First-principles data

MACE-MPA-0+D3(BJ) (machine-learned potential) run on CdSnO3 [R32], +1.5% biaxial strain in the (11-20) plane finished: cell volume per atom = 13 Å^3/atom
PET-MAD-S 1.6 (machine-learned potential) run on cubic CsO4Cl [F-43m], +0.8% biaxial strain in the (001) plane finished: cell volume per atom = 20 Å^3/atom [experiment: unstrained CsO4Cl (F-43m): volume 21.01 Å³/atom (diffraction)]